{"compound": "Ni4CaO8", "space_group": "R-3m", "system": "Se_O defect (site 1 of 2), site fraction 1/16", "method": "r2SCAN", "length of lattice vector a [Å]": 5.735, "cell length c [Å]": 16.50, "average distance from the impurity site to the 3 nearest atoms [Å]": 2.315, "lattice volume change on a per-atom basis [%]": 1.621}
{"compound": "Al6PAs5", "space_group": "P-4m2", "method": "r2SCAN", "length of lattice vector a [Å]": 3.993, "cell length c [Å]": 16.92}
{"compound": "TiNi2", "space_group": "P63/mmc", "system": "Al substituting for Ni (site 1 of 2), 1 in 24", "method": "r2SCAN", "length of lattice vector a [Å]": 4.717, "cell length c [Å]": 7.672, "average distance from the impurity site to the 6 nearest atoms [Å]": 2.361, "lattice volume change on a per-atom basis [%]": 0.789}
{"compound": "wurtzite indium arsenide", "space_group": "P63mc", "system": "Ir_In defect, site fraction 1/18", "method": "r2SCAN", "length of lattice vector a [Å]": 4.299, "cell length c [Å]": 7.052, "average distance from the impurity site to the 4 nearest atoms [Å]": 2.385, "lattice volume change on a per-atom basis [%]": -0.915}
{"compound": "ZrCrCN", "space_group": "R3m", "system": "Hf_Zr defect, 14.3% Hf substitution", "method": "r2SCAN", "remark": "not the ground state", "length of lattice vector a [Å]": 3.185, "cell length c [Å]": 14.85, "average distance from the impurity site to the 6 nearest atoms [Å]": 2.246, "lattice volume change on a per-atom basis [%]": -0.314}
{"compound": "Sn6AuNi", "space_group": "C2/m", "system": "As_Sn defect (site 3 of 4), site fraction 1/24", "method": "r2SCAN", "length of lattice vector a [Å]": 13.22, "b-axis length [Å]": 9.345, "cell length c [Å]": 9.386, "average distance from the impurity site to the 4 nearest atoms [Å]": 2.646, "lattice volume change on a per-atom basis [%]": -1.141}
{"compound": "Y2NiGe3", "space_group": "P6/mmm", "method": "PBEsol", "length of lattice vector a [Å]": 8.129, "cell length c [Å]": 3.999, "density [g cm⁻³]": 6.594, "mean NN distance [Å]": 2.528, "mean bond length at the Y site for 12-fold coordination [Å]": 3.084}
{"compound": "montebrasite (LiHAlPO5)", "system": "Ge_P defect, site fraction 1/4", "method": "HSE06", "length of lattice vector a [Å]": 5.119, "b-axis length [Å]": 5.238, "cell length c [Å]": 7.113, "average distance from the impurity site to the 4 nearest atoms [Å]": 1.746, "lattice volume change on a per-atom basis [%]": 3.172}
{"compound": "Cu7Cr", "space_group": "Fm-3m", "system": "Zn_Cu defect (next to 2 Cr and 10 Cu), site fraction 1/28", "method": "r2SCAN", "length of lattice vector a [Å]": 7.272, "average distance from the impurity site to the 12 nearest atoms [Å]": 2.587, "lattice volume change on a per-atom basis [%]": 0.511}
{"compound": "Zn2PdMg5", "space_group": "Fmmm", "system": "Ag_Pd defect, site fraction 1/8", "method": "PBEsol", "length of lattice vector a [Å]": 9.813, "b-axis length [Å]": 9.893, "cell length c [Å]": 12.22, "average distance from the impurity site to the 10 nearest atoms [Å]": 2.965, "lattice volume change on a per-atom basis [%]": 0.607}
{"compound": "In4BaSb2", "space_group": "C2/m", "method": "PBEsol", "length of lattice vector a [Å]": 11.91, "b-axis length [Å]": 5.088, "cell length c [Å]": 8.938, "density [g cm⁻³]": 6.639, "mean NN distance [Å]": 2.994, "lattice parameter β (conventional cell) [°]": 129.1}
{"compound": "Co3FeSc4", "space_group": "I4/mmm", "method": "r2SCAN", "length of lattice vector a [Å]": 4.380, "cell length c [Å]": 12.38}
{"compound": "AlCo6Ta", "space_group": "P-6m2", "method": "r2SCAN", "length of lattice vector a [Å]": 5.073, "cell length c [Å]": 4.182}
{"compound": "ZnLa2N2", "space_group": "I4/mmm", "system": "O_N defect, site fraction 1/10", "method": "r2SCAN", "length of lattice vector a [Å]": 3.741, "cell length c [Å]": 12.91, "average distance from the dopant atom to the nearest neighboring atom [Å]": 2.251, "lattice volume change on a per-atom basis [%]": -0.089}
{"compound": "marrite (PbAgAsS3)", "method": "HSE06", "length of lattice vector a [Å]": 5.999, "b-axis length [Å]": 12.80, "cell length c [Å]": 7.539, "density [g cm⁻³]": 5.578, "mean NN distance [Å]": 2.403, "lattice parameter β (conventional cell) [°]": 88.68, "observed": "a = 5.985 Å (back-reflection Weissenberg XRD, on the paper's own axes), density = 5.822 g/cm³ (marrite, monoclinic, calculated from X-ray cell)"}
{"compound": "Ni7Sc3P4", "space_group": "C2/m", "method": "r2SCAN", "length of lattice vector a [Å]": 13.90, "b-axis length [Å]": 3.651, "cell length c [Å]": 8.548}
{"compound": "WZn2MnO6", "space_group": "R3", "system": "Bi_Mn defect, site fraction 1/4", "method": "r2SCAN", "remark": "not the ground state", "length of lattice vector a [Å]": 5.270, "cell length c [Å]": 14.13, "average distance from the impurity site to the 6 nearest atoms [Å]": 2.332, "lattice volume change on a per-atom basis [%]": 3.254}
{"compound": "Pd3Te2", "space_group": "Ibam", "method": "r2SCAN", "length of lattice vector a [Å]": 6.560, "b-axis length [Å]": 10.96, "cell length c [Å]": 5.565, "density [g cm⁻³]": 9.533, "mean NN distance [Å]": 2.655, "shortest interatomic contact [Å]": 2.647, "observed": "Pd3Te2 (Rh3Te2 type, Cmcm): density = 9.87 g/cm³ (X-ray density, X-ray diffraction)"}
{"compound": "ZnMg5O6", "space_group": "R32", "method": "r2SCAN", "length of lattice vector a [Å]": 6.024, "cell length c [Å]": 12.65}
{"compound": "BaH2SiP4O14", "space_group": "P-1", "system": "N_O defect (site 5 of 7), 3.57% N substitution", "method": "HSE06", "length of lattice vector a [Å]": 4.652, "b-axis length [Å]": 6.609, "cell length c [Å]": 9.170, "average distance from the dopant atom to the nearest neighboring atom [Å]": 1.037, "lattice volume change on a per-atom basis [%]": 0.174}
{"compound": "Zn4Rh3Mn", "space_group": "P4/mmm", "method": "r2SCAN", "length of lattice vector a [Å]": 3.062, "cell length c [Å]": 11.56}
{"compound": "ordered CdS0.5Se0.125Te0.375", "space_group": "Pm", "system": "As_S defect (site 2 of 4), site fraction 1/8", "method": "r2SCAN", "length of lattice vector a [Å]": 10.50, "b-axis length [Å]": 4.270, "cell length c [Å]": 10.50, "average distance from the impurity site to the 4 nearest atoms [Å]": 2.585, "lattice volume change on a per-atom basis [%]": 0.280}
{"compound": "mercuric oxide", "space_group": "C2", "method": "r²SCAN+D3(BJ)", "length of lattice vector a [Å]": 6.207, "b-axis length [Å]": 3.585, "cell length c [Å]": 8.745, "density [g cm⁻³]": 11.09, "mean NN distance [Å]": 2.063, "mean bond length at the Hg site for 2-fold coordination [Å]": 2.063, "observed": "HgO (Pnma): density = 11.14 g/cm³ (293 K, red form)"}
{"compound": "InGa4AsSb4", "space_group": "R3m", "method": "r2SCAN", "length of lattice vector a [Å]": 4.333, "cell length c [Å]": 53.25}